DFT results

Sc2CuO4 (space group P4/ncc) by PBEsol (remark: not the ground state) → transverse speed of sound in a polycrystal 3.951 km/s, elastic Debye temperature 590.5 K
BaSr3Cl4I4 (space group I4mm) by SevenNet-0 (machine-learned potential) (remark: doubtful: the cell is unstable against strain in DFT) → shear modulus (Hill average) 9.26 GPa, Young's modulus (Hill average) 24.95 GPa, elastic constant C11 51.72 GPa, elastic constant C12 14.62 GPa, elastic constant C13 15.66 GPa, elastic constant C33 49.29 GPa
Ta2NbAsB2 (space group Amm2), on the lattice of Ta2NbAsP2 by TM → density of states within about 0.2 eV of the Fermi level 0.788 states/eV per atom
W2MoS6 (space group Cm), +1.2% biaxial strain in the (001) plane by PET-OMat-S+D3(BJ) (machine-learned potential) → lowest optical phonon at the zone centre (negative if imaginary) 109.6 cm⁻¹
MgYPtGe2 (space group I-4m2) by PBEsol → density 8.219 g/cm³, mean distance to the nearest neighbour 2.612 Å, lattice constant a 4.062 Å, lattice constant c 11.11 Å, mean distance from the Y site to its 16 nearest neighbours 3.277 Å
As2SSe2 (space group R-3m) by PET-OMAD-S+D3(BJ) (machine-learned potential) → elastic constant C44 35.72 GPa, Poisson's ratio (Hill average) 0.275, longitudinal speed of sound in a polycrystal 4.159 km/s, transverse speed of sound in a polycrystal 2.316 km/s, elastic Debye temperature 281.3 K
ZnNi2V2O8 (space group Cmce) by HSE06 → density 4.855 g/cm³, mean distance to the nearest neighbour 1.779 Å, lattice constant a 6.027 Å, lattice constant b 11.39 Å, lattice constant c 8.225 Å, mean distance from Zn to its 6 nearest neighbours 2.104 Å
CdZn3O4 (space group R-3m) by PET-OMat-S (machine-learned potential) → volume 11.0 Å³/atom
cubic double perovskite Ba2ZnWO6 by PBEsol (remark: without LO-TO splitting) → highest zone-center phonon frequency 808 cm-1; vs experimental value: highest zone-centre phonon = 822 cm⁻¹ (powder, Raman)
Zr6CdAg (space group Pm-3) by MACE-MPA-0 (machine-learned potential) → lowest optical phonon at the zone centre (negative if imaginary) 86.67 cm⁻¹
CaZr2TeO8 (space group Cmmm), +1.5% biaxial strain in the (001) plane by PBEsol → energy relative to the unstrained cell 5.330 meV/atom, mean in-plane stress, positive in tension 4.389 GPa
MgInAlTe4 (space group I-4) by HSE06 → calculated smallest direct gap 2.354 eV, hole mass (harmonic mean over directions) 0.420 m_e
Ga4AlP4Sb (space group Imm2) by PBEsol (remark: doubtful) → static dielectric constant 13.5
CuAgBi (space group P6_3mc) by PBEsol → density of states within about 0.2 eV of the Fermi level 0.415 states/eV per atom
LuCuSe2 (space group C2/m) by PBEsol → bulk modulus 59 GPa
GaAl2N3 (space group Immm), -2.4% uniaxial strain along [010] by PBEsol → lowest optical phonon at the zone centre (negative if imaginary) 178.7 cm⁻¹, mean lattice thermal conductivity at 300 K 26.40 W/(m K), mean lattice thermal conductivity at 300 K with a single isotope of each element 26.62 W/(m K)